Ga₂PSb (I4̄2d) | r2SCAN+rVV10 (remark: doubtful: it includes the strain energy of another functional's geometry) | formation energy: -0.32 eV/atom
Lu2InSe (R-3m) | BLYP | density of states within about 0.2 eV of the Fermi energy: 0.458 states/eV per atom | mean Fermi speed: 5.110 10⁵ m/s
2H-MoTe₂ (P6₃/mmc) | rVV10 | theoretical minimum vertical band gap: 0.907 eV; vs experiment: smallest direct gap = 1.03 eV (room-temperature photoluminescence)
Ag₂BrH₆IN₂ (Pm) | AM05 | theoretical bandgap: 2.18 eV
Al₂N₄ScY (P4/mmm) | hybrid DFT (HSE06) | theoretical bandgap: 1.77 eV
C₃GeSi₄ (P4̄3m), +1.6% biaxial strain in the (001) plane | optB88-vdW | volume per atom: 13.2 Å³/atom
Cd₂HgSe₂Te (Cm) | HSE03 | theoretical bandgap: 0.24 eV
Ca2AgGaTe4 (I-42m) | DFT (LDA) | formation energy: -0.71 eV/atom
LaNi₂ScSn₂ (P3̄m1), at 1 GPa | DFT (r2SCAN) (remark: without LO-TO splitting) | ω_max(Γ): 232 cm⁻¹
Pd₃Pt₂ (I4/mmm), +1% biaxial strain in the (110) plane | SevenNet-l3i5 (machine-learned potential) | volume per atom: 15.6 Å³/atom
Ba₂CuO₄PdSe₂Sr₂ (I4̄m2) | DFT (r2SCAN) | D_calc: 5.958 g/cc | nearest-neighbor distance averaged over all atoms: 2.433 Å | lattice parameter along the a axis: 5.690 Å | unit-cell edge length c: 14.49 Å | avg. distance from Cu to its 4 NNs: 1.950 Å | avg. distance from Pd to its 4 NNs: 2.073 Å
Cl₆Cs₂IrLi (P3̄m1) | DFT (r2SCAN) | minimum optical phonon frequency ω_min at the Γ point (imaginary modes negative): 41.89 cm⁻¹ | orientationally averaged electronic relative permittivity εr,∞: 2.996 | polarization-averaged long-wavelength refractive index: 1.731 | optical birefringence (extraordinary minus ordinary): 0.011
Al₅As₅GaSb (P3m1), -3% biaxial strain in the (0001) plane | hybrid DFT (HSE06) (remark: without LO-TO splitting) | ω_max(Γ): 408 cm⁻¹
AgIrTi₄ (P4/mmm) | r2SCAN+SOC | density of states within about 0.2 eV of the Fermi energy: 0.489 states/eV per atom
GaSbTe₃ (P2₁/m) | DFT (LDA) | minimum optical phonon frequency ω_min at the Γ point (imaginary modes negative): 20.38 cm⁻¹
LiRhSnZr (F4̄3m), -2.25% biaxial strain in the (001) plane, other dimensions held | TPSSh | theoretical bandgap: 1.82 eV